Calculated properties

compound, theory, average volume per atom [Å^3/atom], expt.
spherocobaltite (cobalt carbonate), B3LYP, 10, volume 9.37 Å³/atom (diffraction)